DFT results

DFT (PBEsol) predicts that TaNi2 (I4/mmm) has a ΔEf of -0.35 eV atom⁻¹.
HSE06+D3(BJ) predicts that Sb2AsS2 (C2/m) has an average volume per atom of 22.5 Å3/atom. Measurements on it find a volume of 24.04 Å³/atom (diffraction).